r2SCAN meta-GGA predicts that the (021) IrFe2 surface in #63 has a workfunction of 3.96 eV.
r2SCAN+U gives Mo2LaO6 in #4 a magnetization M of 0.00 μ_B/atom.
r2SCAN meta-GGA gives CoSc in #221 a magnetization M of 0.00 μ_B/atom.
r2SCAN meta-GGA predicts that NiAs-type CrSb in P63/mmc has a volumetric mass density of 6.91 g/cm³, a decomposition energy ΔE_d (compound minus competing phases) of -86 meV atom⁻¹, a cohesive energy per atom of 3.16 eV atom⁻¹ and a total density of states (TDOS) at E_F of 0.41 per eV per atom. As measured, it has a density of 7.11 g/cm³.
r2SCAN meta-GGA gives Co6Fe in #148 a volumetric mass density of 8.88 g/cm³, a decomposition energy ΔE_d (compound minus competing phases) of 59 meV atom⁻¹, a cohesive energy per atom of 4.72 eV atom⁻¹ and a total density of states (TDOS) at E_F of 0.73 per eV per atom.
r2SCAN meta-GGA predicts that the (100) NiMnSi2 surface in #4 has a workfunction of 4.77 eV.
r2SCAN meta-GGA gives Sn2Ga3Ir6B2 in #189 a magnetization M of 0.00 μ_B/atom.
r2SCAN meta-GGA gives the (20-23) Co6ZrGe6 surface in #191 (without spin polarization) a surface energy per unit area of 1.85 J m-2.
r2SCAN+rVV10 gives Hf3Te2 in #139 an atomic volume of 24.8 Å³/atom.
r2SCAN meta-GGA predicts that Cr2Ag2O7 in #2 has an E_f of -1.39 eV atom⁻¹. When it is measured, the formation enthalpy is -1218 kJ/mol (298 K).
r2SCAN meta-GGA predicts that Cd2Sr3Sb4 in #12 has a magnetization M of 0.00 μ_B/atom.
HSE06 hybrid DFT predicts that AlSe2H in #6 has a computed lowest direct bandgap of 4.17 eV.
DFT (HSE06) gives VScO3 in #148 (start: HSE06) a HSE06 starting-point band gap for G0W0 of 2.72 eV.
HSE06 hybrid DFT gives K2GeOS2 in P21/c a computed lowest direct bandgap of 3.80 eV and a computed band-gap energy (incl. SOC) of 3.80 eV.
PBEsol+DMFT at 600 K with a fixed double counting, paramagnetic gives Rh5TiSc2B2 in #127 a band gap of the paramagnetic state from DMFT of 0.0 eV, a m*/m_band (DMFT) of 1.11, a linear specific-heat coefficient γ (DMFT, per f.u.) of 5.7 mJ/(mol K²), an instantaneous local moment from dynamical mean-field theory of 1.535 μB and a long-time local moment from DMFT of 0.06 μB.
r2SCAN+U gives monoclinic WCoSr2O6 a magnetization M of 0.00 μ_B/atom.
r2SCAN+rVV10 predicts that AlMgCa in #74 has a volumetric mass density of 2.10 g/cm³, a decomposition energy ΔE_d (compound minus competing phases) of 36 meV atom⁻¹, a cohesive energy per atom of 2.81 eV atom⁻¹ and a total density of states (TDOS) at E_F of 0.55 per eV per atom.
r2SCAN+U gives LiNbO3-type SnMnO3 an atomic volume of 11.8 Å³/atom. Experimentally, SnMnO3 (R-3) has a volume of 12.02 Å³/atom (diffraction).
r2SCAN+rVV10 predicts that GaCuSiSe4 in #82 has an atomic volume of 22.8 Å³/atom.
r2SCAN meta-GGA gives the (110) Al11O15N surface in #1 (remark: may be polar) a surface energy per unit area of 1.86 J m-2.
r2SCAN meta-GGA predicts that RuSrO4 in #88 has a largest atomic magnetic moment of 0.80 μB, a saturation magnetization of 0.00 T and an E(lowest non-FM order) − E(FM) of -9 meV per magnetic atom.
HSE06 hybrid DFT gives MgLa2GeO6 in #148 a computed lowest direct bandgap of 6.11 eV and a computed band-gap energy (incl. SOC) of 5.98 eV.
r2SCAN meta-GGA predicts that V4Y3GdO16 in #21 has an E_f of -3.28 eV atom⁻¹.
r2SCAN meta-GGA gives the (110) NiMg3 surface in #136 (without spin polarization) a surface energy per unit area of 1.05 J m-2.
r2SCAN+U gives BiCoO3 in Pnma a largest atomic magnetic moment of 2.90 μB, a saturation magnetization of 0.00 T and an E(lowest non-FM order) − E(FM) of -40 meV per magnetic atom. In experiments on BiCoO3 (tetragonal, P4mm), the ordered moment is 3.24 μB (for Co).
diffusion Monte Carlo on cohesion (with LDA's fixed nodes) gives MgLi6I8 in #225 a DMC cohesive energy of 2.845 eV atom⁻¹.
r2SCAN, on the structure from r2SCAN, of the electrons alone, at long wavelengths predicts that Th2N2Te in #139 has a r2SCAN refractive index of 2.914 and an optical birefringence from the r2SCAN functional of 0.218.
r2SCAN+rVV10 predicts that chalcopyrite SnMgAs2 has an atomic volume of 27.4 Å³/atom.
r2SCAN meta-GGA gives Mn6CoRu in Cmmm a largest atomic magnetic moment of 3.64 μB, a saturation magnetization of 0.96 T, a magnitude of the spin polarisation of the Fermi-level density of states of 3 % and an E(lowest non-FM order) − E(FM) of -286 meV per magnetic atom.
r2SCAN+rVV10 gives chalcopyrite AgInSe2 in I-42d a magnetization M of 0.00 μ_B/atom.
r2SCAN meta-GGA gives Zn5TeS4 in #119 a modulus of rigidity of 33 GPa and a Young's modulus E of 85 GPa.
r2SCAN meta-GGA gives Ga3AlN4 in Pmn21 an E_f of -0.90 eV atom⁻¹.